Calculated properties

Task: estimate the PBE result for In3GaAs4 (P-43m).
Answer: volume 28.1 Å³/atom

Task: estimate the PET-OMat-S (machine-learned potential) result for orthorhombic TaVNbWO₈ (Imm2).
Answer: volume 12.1 Å³/atom

Task: estimate the PBE result for orthorhombic TiVO₄ (Pmn2₁).
Answer: volume 16.6 Å³/atom

Measurements on KInTe2 (I4/mcm) find a volume of 33.78 Å³/atom (296 K, diffraction).
Q: What does r2SCAN give for KInTe2 (I4/mcm)?
A: The volume is 35.2 Å³/atom.

Task: estimate the AM05 result for Ti2N2O (Cmc21).
Answer: volume 16.3 Å³/atom

Q: What does r2SCAN give for cubic ordered Sr₀.₂₅Ca₀.₇₅Pb₃ (Im3̄m)?
A: The volume is 30.3 Å³/atom.

In the lab, TaN (P63/mmc) shows a volume of 9.89 Å³/atom (diffraction).
Q: What does SevenNet-0 (machine-learned potential) give for hexagonal TaN (P6₃/mmc)?
A: The volume is 10.9 Å³/atom.

Q: What does r2SCAN give for Cd5S4Se (R3m)?
A: The volume is 26.0 Å³/atom.

Q: What does Stillinger-Weber (force field) give for monoclinic ordered Hg₀.₃₇₅Zn₀.₆₂₅S (Pm)?
A: The volume is 21.7 Å³/atom.

Q: What does PET-MAD-S 1.6 (machine-learned potential) give for orthorhombic Ti₂WSi₆ (C222)?
A: The volume is 13.6 Å³/atom.

Q: What does PBEsol give for orthorhombic Mg₃CoSi₂O₈ (Pmc2₁)?
A: The volume is 10.3 Å³/atom.

Q: What does rSCAN give for NaCl-type MgSe?
A: The volume is 20.5 Å³/atom.

Q: What does r2SCAN+D3(BJ) give for tetragonal AlBP₂ (P4̄m2)?
A: The volume is 15.6 Å³/atom.

Q: What does PBE give for orthorhombic NaBiSSe (Pmn2₁)?
A: The volume is 25.3 Å³/atom.

Q: What does PBE give for trigonal Au₃AgIn (P3m1)?
A: The volume is 21.0 Å³/atom.

Task: estimate the PBEsol result for NiCoS2 (P-3m1).
Answer: volume 12.4 Å³/atom